DFT results

We ran MGGAC on FeIr4Ni2Pd (space group Pm) and found that its net magnetic moment μ is 0.88 μ_B/atom.
We ran MS-PBEl on Al3B4N6As (space group R3m) and found that its density of states N(E) averaged over approximately EF ± 0.4 eV is 0.055 states/eV per atom.
When PS3F (space group Pc) is calculated with SOGGA11 (remark: doubtful: it includes the strain energy of another functional's geometry), the ΔEf is -0.54 eV atom⁻¹.
We ran PBEsol on LaPdSi2 (space group Cmcm) and found that its V/N is 19.1 Å3/atom.
We ran WC on CaCrRh2 (space group P4/mmm) (at 9 GPa) and found that its net magnetic moment μ is 0.47 μ_B/atom.
We ran r2SCAN on Ga6AlPSb6 (space group Imm2) (-2% biaxial strain in the (001) plane) and found that its calculated minimum vertical band gap is 0.709 eV.
When HfNi4S4 (space group I-42m) (+0.5% biaxial strain in the (110) plane) is calculated with PBEsol, the V/N is 16.1 Å3/atom.
We ran HSE06 on CuBS2 (space group I-42d) (+1.6% biaxial strain in the (100) plane, other dimensions held) and found that its calculated band gap Eg is 2.89 eV. Experimentally, unstrained CuBS2 (I-42d) has a band gap of 3.61 eV (powder, UV-Vis diffuse reflectance).
We ran HSE06 on SnGe11 (space group C222) (-1% biaxial strain in the (010) plane) and found that its calculated minimum vertical band gap is 0.496 eV.
We ran vdW-DF2 on Nb5Si3 (pentaniobium trisilicide) (space group I4/mcm) (at 12 GPa) and found that its density of states N(E) averaged over approximately EF ± 0.4 eV is 0.416 states/eV per atom.
When CdZn3S2Se2 (space group Pmm2) is calculated with HSE06, the calculated minimum vertical band gap is 2.228 eV, the Voigt–Reuss–Hill shear modulus is 26.89 GPa, the Young's modulus (Voigt–Reuss–Hill average) is 70.82 GPa, the Hill-averaged Poisson ratio is 0.317, the longitudinal sound velocity vl (polycrystalline) is 4.560 km s⁻¹ and the polycrystalline shear wave velocity is 2.361 km s⁻¹.
When Fe3CoPdMn (space group P3m1) (at 20 GPa) is calculated with HSE06, the V/N is 12.0 Å3/atom.
We ran HSE06+D3(BJ) on ordered HgSe0.75S0.25 (space group Pm) (remark: doubtful: the cells may differ in a second way, such as a distortion that only some of them made, so their differences needn't come from the stated change) and found that its optical reflectivity at a wavelength of 589 nm is 25.74 %.
We ran PET-OMat-S (machine-learned potential) on HfMo2Mn (space group F-43m) and found that its ΔEf is -0.03 eV atom⁻¹.
We ran PBEsol on Sr2CaSe3 (space group Cmcm) and found that its V/N is 28.5 Å3/atom.
We ran PBEsol on ordered Sn0.5Si2.5C (space group Pmm2) and found that its V/N is 14.5 Å3/atom.
We ran HSE06+D3 on C8H9NOS (space group P-1) (at 4.5 GPa) and found that its longest S–X distance (X = first-shell neighbor) is 1.658 Å and its volumetric strain is -19.13 %.
When EuFCl (space group P4/nmm) (+2% uniaxial strain along [001]) is calculated with r2SCANh, the calculated band gap Eg is 1.81 eV.
We ran PBEsol on Ga6AlP6As (space group R3m) (at 1 GPa) and found that its V/N is 20.3 Å3/atom.
When ZnCrSi4O10 (space group P4/ncc) is calculated with vdW-DF-cx, the net magnetic moment μ is 0.25 μ_B/atom.
When MgTe (space group R3m) is calculated with PBE0-1/3, the calculated minimum vertical band gap is 4.497 eV, the Voigt–Reuss–Hill shear modulus is 13.52 GPa, the Young's modulus (Voigt–Reuss–Hill average) is 36.27 GPa, the elastic tensor component C11 is 57.88 GPa, the elastic tensor component C12 is 30.96 GPa and the elastic tensor component C13 is 25.94 GPa. When MgTe (zincblende, F-43m) is measured, the band gap is 3.4 eV (direct, low temperature).
We ran r2SCAN+rVV10 on CoRu2Sb (space group Fm-3m) (+1% biaxial strain in the (111) plane) and found that its average in-plane stress (tensile positive) is 4.069 GPa.
We ran PET-OMat-S (machine-learned potential) on Fe2PtAl3 (space group P4/mmm) (+1% uniaxial strain along [100]) and found that its V/N is 12.7 Å3/atom.
When C4H9NS3 (space group P212121) is calculated with LDA, the conduction-band effective mass is 1.76 m_0.